We ran revTPSS on SrFe2As2 (I4/mmm) and found that its V/N is 18 Å³ per atom. Experiment gives SrFe2As2 (I4/mmm) a volume of 19.04 Å³/atom (diffraction).

When monoclinic HfB2O5 (P21/c) is calculated with RPBE, the V/N is 9 Å³ per atom.